When C3 Nb1 Ta2 (space group C2/m) is calculated with SevenNet-l3i5 (machine-learned potential) (remark: without LO-TO splitting), the highest Γ-point phonon frequency is 645 cm^-1.
When InGaO3 (space group R3c) (+3% biaxial strain in the (0001) plane, other dimensions held) is calculated with PBEsol (remark: without LO-TO splitting), the highest Γ-point phonon frequency is 572 cm^-1.
When Er1 Nb1 (space group P-6m2) is calculated with PET-OMat-S (machine-learned potential) (remark: without LO-TO splitting), the highest Γ-point phonon frequency is 137 cm^-1.
We ran PBEsol on rutile-type ZrO2 (remark: without LO-TO splitting) and found that its highest Γ-point phonon frequency is 769 cm^-1. In experiments on ZrO2 (monoclinic, P21/c), the highest zone-centre phonon is 753 cm⁻¹ (powder, Raman spectroscopy).
When Ge3 Si1 (space group R3m) (+2.4% shear strain between [0001] and [11-20]) is calculated with PBE (remark: without LO-TO splitting), the highest Γ-point phonon frequency is 384 cm^-1.
We ran rev-vdW-DF2 on B2NP (space group P-6m2) (remark: without LO-TO splitting) and found that its highest Γ-point phonon frequency is 1324 cm^-1.
We ran PBE on ferroelectric LiTaO3 (space group R3c) (-1.2% biaxial strain in the (0001) plane) (remark: without LO-TO splitting) and found that its highest Γ-point phonon frequency is 891 cm^-1.
We ran PET-OMat-S (machine-learned potential) on Er1 Li1 Ta1 (space group P63/mmc) (remark: without LO-TO splitting) and found that its highest Γ-point phonon frequency is 399 cm^-1.
We ran LDA on Cd4Pb2S3Se3 (space group P3m1) (remark: without LO-TO splitting) and found that its highest Γ-point phonon frequency is 291 cm^-1.
We ran LDA on MnTe (space group Fm-3m) (remark: without LO-TO splitting) and found that its highest Γ-point phonon frequency is 178 cm^-1. As measured, MnTe (F-43m) has a highest zone-centre phonon of 190 cm⁻¹ (film, 17 K, Raman scattering).
We ran MACE-MPA-0 (machine-learned potential) on C2 Ge2 Nb1 Si3 (space group P3m1) (remark: without LO-TO splitting) and found that its highest Γ-point phonon frequency is 768 cm^-1.
When Cu1 Ge2 O6 Zn1 (space group R3) is calculated with MACE-MPA-0 (machine-learned potential) (remark: without LO-TO splitting), the highest Γ-point phonon frequency is 634 cm^-1.
When Al3 Ga5 S2 Se6 (space group P3m1) is calculated with SevenNet-0+D3(BJ) (machine-learned potential) (remark: without LO-TO splitting), the highest Γ-point phonon frequency is 479 cm^-1.
When Br2 Mn2 O5 Sr3 (space group I4/mmm) is calculated with MACE-MPA-0 (machine-learned potential) (remark: doubtful: it relaxed to a cell whose proportions differ from the given one's by over 8%; without LO-TO splitting), the highest Γ-point phonon frequency is 452 cm^-1.
We ran PBE on InAlN2 (space group P3m1) (at 1.5 GPa) (remark: without LO-TO splitting) and found that its highest Γ-point phonon frequency is 701 cm^-1.
We ran MACE-MPA-0 (machine-learned potential) on Hg1 Nd2 O6 Sn1 (space group P4/mmm) (remark: without LO-TO splitting) and found that its highest Γ-point phonon frequency is 739 cm^-1.
When Cd1 Cu5 O6 (space group Cm) is calculated with MACE-MPA-0 (machine-learned potential) (remark: without LO-TO splitting), the highest Γ-point phonon frequency is 545 cm^-1.
We ran PET-OMat-S (machine-learned potential) on Al4PAs3 (space group P3m1) (remark: without LO-TO splitting) and found that its highest Γ-point phonon frequency is 423 cm^-1.
When ceria (CeO2) (space group Fm-3m) is calculated with PBE (remark: without LO-TO splitting), the highest Γ-point phonon frequency is 417 cm^-1. Measurements on it find a highest zone-centre phonon of 462 cm⁻¹ (cubic fluorite, powder, Raman spectroscopy).
When Ga1 Nb1 O4 (space group Pmc21) is calculated with MACE-MPA-0 (machine-learned potential) (remark: without LO-TO splitting), the highest Γ-point phonon frequency is 741 cm^-1.
When K2 Nb1 O6 Ta1 (space group P4/mmm) (+2% biaxial strain in the (001) plane, other dimensions held) is calculated with PBEsol (remark: without LO-TO splitting), the highest Γ-point phonon frequency is 811 cm^-1.
When Ag1 Ge1 Mn1 Pt1 (space group F-43m) is calculated with PET-OMat-S (machine-learned potential) (remark: without LO-TO splitting), the highest Γ-point phonon frequency is 176 cm^-1.
When Sb1 Sc1 Se1 Te2 (space group P21/m) is calculated with PET-OMAD-S+D3(BJ) (machine-learned potential) (remark: without LO-TO splitting), the highest Γ-point phonon frequency is 255 cm^-1.
When Ga3 In1 Sb4 (space group Pmm2) is calculated with PET-OMAD-S (machine-learned potential) (remark: without LO-TO splitting), the highest Γ-point phonon frequency is 212 cm^-1.